PET-OMat-S+D3(BJ) (machine-learned potential) gives C17H22B10 (P-1) (at 6 GPa) a volume of 7.3 Å³ per atom. In the lab, C17H22B10 (P-1) at ambient pressure shows a volume of 9.63 Å³/atom (293 K, diffraction).
optB88-vdW gives ruthenium monoboride (RuB) (P-6m2) (+0.8% [11-20] uniaxial strain) a volume of 10.3 Å³ per atom.
SevenNet-l3i5 (machine-learned potential) gives WTi5ZrN7 (R3m) a volume of 10.1 Å³ per atom.
GGA-PBEsol gives Ba2IrNiZn6 (R-3m) a volume of 20.9 Å³ per atom.
GGA-PBEsol gives Mn3Pt4Ni (Cmmm) (+1.2% [100] uniaxial strain) a volume of 13.6 Å³ per atom.
SevenNet-l3i5 (machine-learned potential) predicts that epsilon-tricobalt nitride (-0.5% (11-20) biaxial strain) has a volume of 9.8 Å³ per atom.
GGA-PBEsol gives Co3Pd2Fe3 (P3m1) a volume of 12.0 Å³ per atom.
GGA-PBEsol predicts that CaPdSn2 (Cmcm) (under an applied pressure of 2 GPa) has a volume of 22.0 Å³ per atom.
GGA-PBEsol gives In4Al3NAs6 (R3m) (+4.5% (0001) biaxial strain) a volume of 25.5 Å³ per atom.
SevenNet-l3i5 (machine-learned potential) predicts that Cs2HgSe2 (C2/m) (+1.2% (001) biaxial strain) has a volume of 46.8 Å³ per atom. Measurements on unstrained Cs2HgSe2 (Pbam) find a volume of 39.83 Å³/atom (100 K, diffraction).
GGA-PBEsol predicts that CaPtAl4Ge2 (R-3m) has a volume of 19.6 Å³ per atom.
PET-OMat-S+D3(BJ) (machine-learned potential) predicts that CsSe3 (P-1) (+2.4% uniaxial strain along [001]) has a volume of 34.2 Å³ per atom.
GGA-PBEsol gives Ti2WRuN4 (P-6m2) a volume of 9.7 Å³ per atom.
rVV10 predicts that CO2 (P42/mnm) (remark: doubtful: two programs disagree under rVV10) has a volume of 14.0 Å³ per atom. When CO2 (Pa-3) is measured, the volume is 14.82 Å³/atom (150 K, diffraction).
HSE12s predicts that Fe3RhSi4 (R3) (remark: doubtful) has a volume of 12.7 Å³ per atom.
DFT-LDA predicts that KNbSe2 (P63/mmc) has a volume of 21.5 Å³ per atom. As measured, it has a volume of 22.34 Å³/atom (diffraction).
r²SCAN gives HgSnBi2 (Pmmn) a volume of 29.8 Å³ per atom.
LDA+U predicts that H4NiO2F2 (C2/m) has a volume of 7.6 Å³ per atom.
PET-MAD-S 1.6 (machine-learned potential) gives MgRuIn (Amm2) (-1.2% (001) biaxial strain) a volume of 16.8 Å³ per atom.
GGA-PBEsol gives Pb2Hg3S2Te3 (Imm2) (under an applied pressure of 6 GPa) a volume of 24.4 Å³ per atom.
Tersoff (force field) gives α-cristobalite silica a volume of 15.3 Å³ per atom. When it is measured, the volume is 14.27 Å³/atom (diffraction).
GGA-PBEsol predicts that CuInSnO4 (Imma) has a volume of 12.9 Å³ per atom.
GGA-PBEsol gives Mg3Cu4Sn (I4/mmm) a volume of 15.3 Å³ per atom.
r²SCAN predicts that Cs2TaBr6 (Fm-3m) has a volume of 35.5 Å³ per atom.
GGA-PBEsol predicts that HfIr6Sn (Amm2) has a volume of 15.2 Å³ per atom.
r²SCAN predicts that CaTl2MoWO8 (R3m) has a volume of 17.1 Å³ per atom.
MACE-MPA-0 (machine-learned potential) predicts that Sr2LaNbO6 (C2/m) has a volume of 15.6 Å³ per atom.
HSE predicts that Ti2GeAs3 (P-4m2) has a volume of 16.4 Å³ per atom.
MACE-MPA-0 (machine-learned potential) predicts that RuCu3Al8 (C222) (+3.6% (010) biaxial strain) has a volume of 15.8 Å³ per atom.
r²SCAN+D3(BJ) gives InSbTe3 (Cmc21) a volume of 32.6 Å³ per atom.
GGA-PBEsol predicts that ZrNiSi3 (Cmmm) has a volume of 14.8 Å³ per atom.
r²SCAN+rVV10 gives iron(III) iodide (FeI3) (R-3) a volume of 34.9 Å³ per atom.